Crystal; Space group; Case; Functional; Remark; Result; measured
(112̄0)-oriented hexagonal tungsten trioxide surface; P6/mmm, no. 191; 12.4-Å-thick slab; PBE; -; VBM depth below vacuum 7.01 eV; -
(010)-oriented ordered In₀.₅Ga₀.₅P₀.₅As₀.₅ surface; Cm, no. 8; 8.3-Å-thick slab; PET-OMat-S (machine-learned potential); -; surface formation energy 0.53 J/m2; -
(010)-oriented ordered In₀.₆Ga₀.₄As surface; Cm, no. 8; 6.4-Å-thick slab; PBE; -; VBM depth below vacuum 4.93 eV; -
Ga3PAs2; Imm2; (100) surface, 3.9 Å film; HSE06@PBE; -; VBM depth below vacuum 5.74 eV; -
LaMnAs; P4/nmm; (100) surface, 8.0 Å film; PBE; -; WF 2.64 eV; -
FeB-type titanium monosilicide; -; point defect Hf_Ti, Hf doping level: 12.5%; PBEsol; -; "length of lattice vector a 6.512 Å; b-axis length 3.639 Å; c 5.000 Å; mean dopant–neighbour distance over the 7 closest atoms 2.662 Å; relative change in mean atomic volume 2.126 %"; -
LiOH (lithium hydroxide); -; point defect V_Li[0] in a sheet, 24-atom supercell, referenced to the pure elements; LDA; doubtful: it includes the strain energy of another functional's geometry; formation energy E_f 5.29 eV; -
(100)-oriented tetragonal hafnium oxide surface; -; 3.6-Å-thick slab; rev-vdW-DF2; doubtful: it includes the strain energy of another functional's geometry; surface formation energy 1.36 J/m2; -
(110)-oriented cubic potassium hexafluorosilicate surface; Fm3̄m, no. 225; 11.4-Å-thick slab; HSEsol; -; calculated Eg (direct) 8.974 eV; bulk K2SiF6 (Fm-3m): optical gap 9.6 eV (powder, 7.3 K, exciton peak in synchrotron VUV luminescence excitation spectrum)
InGaZnO4; R3m; (11-20) surface, 8.3 Å film; PBE+D3(BJ); -; CBM depth below vacuum 4.69 eV; -
WNbO4; Cmmm; (010) surface, 10.6 Å film; PBEsol; -; density of states N(E) averaged over approximately EF ± 0.2 eV 0.451 states/eV per atom; -
ordered Sn₀.₂₅Si₀.₇₅; R3m, no. 160; point defect Cuᵢ[0], Si-rich limit, 28-atom supercell; r2SCAN; -; formation energy E_f 1.52 eV; -
GaS (gallium(II) sulfide); -; point defect Sn_Ga in a sheet, 1 out of 18; PBE; doubtful: the moment doesn't fit the electron count, so bands are partly filled on this k-mesh; "calculated largest Eg near the Fermi energy 1.680 eV; calculated E_gap (HOMO-LUMO) 0.000 eV"; -
GeSb₂Se₂Te₂; -; point defect Ge_Se[0] (next to 3 Sb) in a sheet, 28 atoms per supercell; PBEsol; -; "geometric thickness (center to center of the outermost atoms) 10.95 Å; average nearest-neighbor outward relaxation at the defect site -0.126 Å; largest displacement magnitude among host-lattice atoms 0.183 Å"; -
SnSiO4; P-421m; Nb substituting for Sn, 1 in 4; revTPSS; doubtful: it includes the strain energy of another functional's geometry; ΔE_sub -2.27 eV; -
Cu₃Pt₂Co₃; P4mm, no. 99; point defect Ir_Pt (next to 4 Co and 8 Cu), Ir doping level: 25%; PBEsol; -; "density of states N(E) averaged over approximately EF ± 0.4 eV 0.921 states/eV per atom; spin polarisation of the electronic states near the Fermi level -45.10 %; net magnetic moment of the simulation cell (spin only) 12.11 μ_B; maximum local spin moment 1.749 μ_B"; -
Mo₂Ti; Fmmm, no. 69; point defect Zr_Ti, Zr doping level: 8.33%; PBEsol; -; density of states N(E) averaged over approximately EF ± 0.4 eV 0.963 states/eV per atom; -
Al₄TaTi; Amm2, no. 38; point defect Ga_Al (site 2 of 4), 1 out of 24; PET-OMAD-S (machine-learned potential); -; ΔE_sub -0.06 eV; -
ZrCo₂Si₂; I4/mmm, no. 139; -; PBEsol; -; density of states N(E) averaged over approximately EF ± 0.4 eV 0.565 states/eV per atom; -
O1-nickel dioxide; P3̄m1, no. 164; sheet, number of layers: 2; rev-vdW-DF2; -; energy of cleavage 0.31 J/m2; -
ordered Sb₂S₁.₅TeSe₀.₅; Pm, no. 6; -; r2SCAN+D3(BJ); -; formation energy from the elements -0.25 eV atom⁻¹; -
(100)-oriented AlFeMo surface; I4mm, no. 107; 4.2-Å-thick slab; RPBE; doubtful: it includes the strain energy of another functional's geometry; surface formation energy 2.51 J/m2; -
alpha-germanium monosulfide; -; -; GLLB-SC; -; calculated Eg (direct) 2.296 eV; smallest direct gap 1.59 eV (single crystal, 295 K, photoreflectance)
(110)-oriented rock salt yttrium antimonide surface; Fm3̄m, no. 225; 8.7-Å-thick slab; r2SCAN; -; WF 4.01 eV; -
RuCo2Ni2; R-3m; Mn substituting for Ni, 25% Mn; r2SCAN; -; "density of states N(E) averaged over approximately EF ± 0.4 eV 1.066 states/eV per atom; spin polarisation of the electronic states near the Fermi level -38.19 %; net magnetic moment of the simulation cell (spin only) 12.22 μ_B; maximum local spin moment 2.980 μ_B"; -
(112̄0)-oriented In₃P₂Sb surface; P3m1, no. 156; 4.3-Å-thick slab; PET-OMAD-S (machine-learned potential); -; surface formation energy 0.45 J/m2; -
Mo₂Zr; I4₁/amd, no. 141; point defect Zr_Mo[0], 24-atom simulation cell, -0.8% equibiaxial strain parallel to (001); optB88-vdW; -; density of states N(E) averaged over approximately EF ± 0.4 eV 0.701 states/eV per atom; -
ordered InTe₀.₅Se₀.₅; P3m1, no. 156; sheet, 1-layer-thick film; LDA; doubtful; VBM depth below vacuum 5.85 eV; -
rutile magnesium fluoride; -; -; TPSS; doubtful: it includes the strain energy of another functional's geometry; formation energy from the elements -3.56 eV atom⁻¹; formation enthalpy -263.5 kcal/mol, or -3.809 eV/atom (single crystal, 298 K)
wurtzite AlP; P63mc; (10-10) surface, 10.0 Å film; AM05; -; VBM depth below vacuum 5.54 eV; -
ZrTi2N3; C2/m; Mo substituting for Zr, 1 in 5; PET-OMAD-S (machine-learned potential); -; ΔE_sub 3.01 eV; -
HfZrO4; I41/a; (110) surface, 5.4 Å film; PBEsol; -; VBM depth below vacuum 5.29 eV; -